formula & symmetry & case & method & remark & result & experiment \\
\hline
VTa$_{2}$N$_{3}$ & P-6, no. 174 & - & rev-vdW-DF2 & - & calculated band gap 0.0 eV & - \\
Al$_{3}$NiRu & I4mm, no. 107 & - & PBE & doubtful: it includes the strain energy of another functional's geometry & formation energy -0.6 eV per atom & - \\
NbTiSi$_{2}$(010) surface & Cmmm, no. 65 & 4.5 Å thick & WC & - & density of states within about 0.2 eV of the Fermi level 0.636 states/eV per atom & - \\
WNbO$_{4}$ & P-6m2, no. 187 & neutral vacant O site (next to 3 W), 24-atom cell, chemical potentials of the pure elements & PBE+D3(BJ) & - & formation energy 4.7 eV & - \\
MnP$_{2}$GeSe$_{6}$ & - & neutral Se-on-P antisite defect in a sheet, 30-atom simulation cell & HSE06 & - & calculated widest gap near the Fermi level 1.134 eV; calculated gap between filled and empty levels 0.436 eV; net spin moment of the cell 14 μB; largest spin moment on one atom 4.304 μB & - \\
NbMo & - & (010) film, about 9 Å thick ({110} on the underlying cubic axes) & RPBE & - & density of states within about 0.2 eV of the Fermi level 0.958 states/eV per atom & - \\
ordered InSe$_{0.25}$S$_{0.75}$ & Pm, no. 6 & - & PBEsol & - & hole mass (harmonic mean over directions) 0.313 m_e; shear modulus (Hill average) 20.02 GPa; Young's modulus (Hill average) 49.86 GPa; highest zone-centre vibration of the computed cell 307.5 cm⁻¹; energy of mixing from InS and InSe in the Pnnm structure 4.321 meV/atom; Poisson's ratio (Hill average) 0.245 & - \\
MgPbSSe & R3m & (11-20) surface, 4.0 Å film & PBE & - & ionization potential 5.3 eV & - \\
ZrHfCN(110) surface & P4/mmm, no. 123 & 6.9 Å thick & PBE & - & work function 2.7 eV & - \\
Hg$_{3}$O$_{2}$Cl$_{2}$(001) surface & P2$_{1}$/c, no. 14 & 12.8 Å thick & MACE-MPA-0 (machine-learned potential) & doubtful: the cells may differ in a second way, such as a distortion that only some of them made, so their differences needn't come from the stated change & surface energy 0.1 J/m² & - \\
Mg2SnZrO6 & I4/m & - & PBE & doubtful: it includes the strain energy of another functional's geometry & formation energy -2.3 eV per atom & - \\
Y$_{2}$TeO$_{6}$(10-11) surface & R-3, no. 148 & 9.8 Å thick & PBE & doubtful: it includes the strain energy of another functional's geometry & surface energy 0.7 J/m² & - \\
AlGaSc$_{2}$O$_{6}$ & R3, no. 146 & neutral vacant Al site, 40-atom simulation cell & PBEsol & - & calculated widest gap near the Fermi level 4.108 eV; calculated gap between filled and empty levels 0.000 eV & - \\
Al$_{2}$PtCo & P4/mmm, no. 123 & Ag dopant on a Pt site, on 1 of 8 sublattice sites & PBE & - & density of states within about 0.4 eV of the Fermi level 0.379 states/eV per atom; spin polarisation near the Fermi level 3.61 %; net spin moment of the cell 6.152 μB; largest spin moment on one atom 0.836 μB & - \\
rock-salt GaN(001) surface & Fm-3m, no. 225 & 10.6 Å thick & SevenNet-0 (machine-learned potential) & - & surface energy 0.6 J/m² & - \\
LuY$_{3}$N$_{4}$ & Pm-3m, no. 221 & - & MS2 & - & hole mass (harmonic mean over directions) 0.369 m_e & - \\
Ga4AlP4As & Imm2 & - & PET-OMat-S (machine-learned potential) & - & formation energy -0.4 eV per atom & - \\
ordered Ru$_{2}$As$_{0.5}$P$_{0.5}$ & P4mm, no. 99 & - & PBEsol & - & density of states within about 0.4 eV of the Fermi level 1.029 states/eV per atom & - \\
PbSc$_{2}$ & - & film, in (10-10) orientation,, ~9 Å thick & PBEsol & - & density of states within about 0.2 eV of the Fermi level 1.600 states/eV per atom & - \\
MnCrTe$_{2}$ & P-3m1, no. 164 & - & PBE & - & density of states within about 0.2 eV of the Fermi level 0.618 states/eV per atom; mean Fermi velocity 3.618 10⁵ m/s; spin polarisation near the Fermi level 10.68 %; largest spin moment on one atom 3.819 μB & - \\
Sb3GaSe4Te2 & Cm & sheet, 1 layer & LDA & doubtful: it includes the strain energy of another functional's geometry & formation energy -0.2 eV per atom & - \\
MoB$_{4}$ & Immm, no. 71 & - & PBE & - & density of states within about 0.2 eV of the Fermi level 0.084 states/eV per atom & - \\
4H-SnS$_{2}$ & - & 2D sheet, thickness of 2 layers & PBE & - & calculated smallest direct gap 1.690 eV & bulk SnS2 (P-3m1): smallest direct gap 2.88 eV (optical measurement) \\
SnO & Pmn2$_{1}$, no. 31 & 2D sheet, thickness of 3 layers & LDA & doubtful: this method may have relaxed the cell to another structure than the given one & hole mass (harmonic mean over directions) 2.792 m_e & - \\